First-principles data

Crystal, Space group, Case, Functional, Result, expt.
tetragonal LiGaO₂ (lithium gallium oxide), #123, uniaxial strain ε = +1.6% along [001], DFT (LDA), unit-cell parameter a 2.900 angstrom; cell parameter along the c axis 3.830 angstrom; mass per unit volume 5.600 g/cm3; average nearest-neighbor distance 1.915 angstrom; minimum distance from Li to its nearest neighbors 1.915 angstrom; longest Li bond length in the first coordination shell 2.051 angstrom, "unstrained LiGaO2 (orthorhombic, class 2mm, Pna21): density 4.19 g/cm³"
Hf3ZrO8, Pmm2, -, DFT-PBE, unit-cell parameter a 3.598 angstrom; length of lattice vector b 7.193 angstrom; cell parameter along the c axis 5.241 angstrom; mass per unit volume 9.239 g/cm3; average nearest-neighbor distance 2.066 angstrom, -
orthorhombic Na₂NiVF₇ (sodium nickel vanadium fluoride), #74, -, PBE+U, unit-cell parameter a 7.337 angstrom; length of lattice vector b 10.44 angstrom; cell parameter along the c axis 7.565 angstrom, -
NaCl-type ScSb, -, -, DFT-PBE, unit-cell parameter a 5.891 angstrom; mass per unit volume 5.416 g/cm3; average nearest-neighbor distance 2.946 angstrom, "a = 5.834 Å (295 K, powder X-ray diffraction)"
Heusler MnNi₂Sn, -, -, DFT-PBEsol, unit-cell parameter a 5.962 angstrom; mass per unit volume 9.121 g/cm3; average nearest-neighbor distance 2.582 angstrom; minimum distance from Mn to its nearest neighbors 2.582 angstrom; longest Mn bond length in the first coordination shell 2.582 angstrom, a = 6.053 Å (X-ray diffraction)
monoclinic ordered GeS₀.₅Te₀.₅, #8, uniaxial strain ε = -3% along [010], DFT-PBEsol, unit-cell parameter a 7.177 angstrom; length of lattice vector b 3.862 angstrom; cell parameter along the c axis 6.851 angstrom; mass per unit volume 5.613 g/cm3; average nearest-neighbor distance 2.594 angstrom; minimum distance from Ge to its nearest neighbors 2.528 angstrom, -
orthorhombic Ta-W compound TaW₂, #69, "(001) biaxial strain, ε = +0.75%", DFT-PBE, unit-cell parameter a 3.240 angstrom; length of lattice vector b 4.608 angstrom; cell parameter along the c axis 13.53 angstrom; mass per unit volume 18.04 g/cm3; average nearest-neighbor distance 2.749 angstrom; minimum distance from Ta to its nearest neighbors 2.805 angstrom, -
hexagonal InVP₂Br₂, #187, "(0001) biaxial strain, ε = -1%", PBE+D3(BJ), unit-cell parameter a 3.630 angstrom; cell parameter along the c axis 11.78 angstrom; mass per unit volume 4.787 g/cm3; average nearest-neighbor distance 2.599 angstrom; minimum distance from In to its nearest neighbors 2.908 angstrom; longest In bond length in the first coordination shell 2.908 angstrom, -